Computed values

At the BLYP level, ZrBaSi2O7 [C2] (remark: doubtful) shows a hole mass (harmonic mean over directions) of 3.493 m_e.
According to PBEsol, Ga5P4As [I-4m2] has a volume of 20.6 Å³/atom.
According to WC, Au [Fm-3m] (+1% uniaxial strain along [110]) has a volume of 17.2 Å³/atom. Experimentally, unstrained Au (Fm-3m) has a volume of 16.88 Å³/atom (293 K, diffraction).
According to PBEsol, SrCaAg2 [Fm-3m] has a bulk modulus of 37 GPa.
At the PBEsol level, AlSiCN [P3m1] (-2.4% [11-20] uniaxial strain) shows a volume of 10.3 Å³/atom.
According to PBEsol, huanzalaite (WMgO4) (under +1.12% shear between [100] and [010]) has a theoretical band gap of 3.37 eV. Measurements on unstrained WMgO4 (wolframite, monoclinic, P2/c) find a band gap of 4.06 eV.
According to PBEsol, GaAl3In2P6 [P1] has a bulk modulus of 80 GPa.
At the HSE06 level, SnGa2GeSe2 [R3m] shows a theoretical band gap of 0.00 eV.